{"compound": "Cu3Se2", "space_group": "Cmm2, No. 35", "system": "(001) biaxial strain, ε = -2.4%", "experiment": "unstrained Cu3Se2 (P-421m): volume 17.54 Å³/atom (diffraction)", "method": "DFT-PBE", "remark": "doubtful: it relaxed to a cell whose proportions differ from the given one's by over 8%", "mean atomic volume [Å^3/atom]": 17.6}
{"compound": "SnC", "space_group": "R-3m", "method": "DFT-PBE", "mean atomic volume [Å^3/atom]": 17.1}
{"compound": "iridium", "experiment": "C44 256 GPa (single crystal, 300 K), Poisson's ratio 0.26, longitudinal speed of sound 5.32 km/s (polycrystal), transverse speed of sound 3050 m/s (fcc), Debye temperature 420 K (calorimetric, limit T to 0 K)", "method": "DFT-PBEsol", "c44 [GPa]": 285.0, "Poisson's ratio from the Hill-averaged bulk and shear moduli": 0.239, "longitudinal sound speed in the polycrystalline material [km s⁻¹]": 5.603, "polycrystalline shear wave velocity [km s⁻¹]": 3.282, "Debye temperature derived from elastic moduli [K]": 448.9}
{"compound": "Ga2Al4As3Sb3", "space_group": "Cm, No. 8", "system": "(100) biaxial strain, ε = +0.75%", "method": "DFT-PBEsol", "mean atomic volume [Å^3/atom]": 26.0}